First-principles data

MgCdTe2 [I-42d], +1% uniaxial strain along [001] by DFT-PBEsol (remark: without LO-TO splitting) => highest zone-center phonon 256 cm-1
BAl₂PAs₂ [Imm2, No. 44] by PET-OMAD-S (machine-learned potential) => shear modulus (Hill average) 50.51 GPa, Young's modulus (Hill average) 127.1 GPa, Poisson's ratio (Hill average) 0.259, Vickers hardness (empirical estimate) 7.626 GPa, longitudinal speed of sound in a polycrystal 6.514 km/s, transverse speed of sound in a polycrystal 3.717 km/s
IrCo₃GeSi₃ [R3, No. 146], at 5 GPa by SevenNet-l3i5 (machine-learned potential) (remark: without LO-TO splitting) => highest zone-center phonon 409 cm-1
Ag3AsS3 [R3c] by DFT (LDA) => volume 19 Å³/atom [lab value: volume = 20.85 Å³/atom (63 K, diffraction)]
TiTaCSi [R3m] by DFT-PBE => density of states within about 0.2 eV of the Fermi level 0.589 states/eV per atom, mean Fermi velocity 4.356 10⁵ m/s
HfSi3O8 [C2/m] by DFT-PBEsol => computed smallest direct gap 3.333 eV
zinc-blende AlP, +3.6% uniaxial strain along [110], other dimensions held by HSE06@PBE => computed smallest direct gap 3.481 eV [lab value: unstrained AlP (cubic, F-43m): smallest direct gap = 3.6 eV (4.2 K, at Γ point)]
ScTaB₂ [Pmn2₁, No. 31], +0.75% biaxial strain in the (010) plane by DFT-PBEsol => longest distance from Ta to its first shell of neighbours 2.642 Å, strain normal to the (010) plane -0.394 %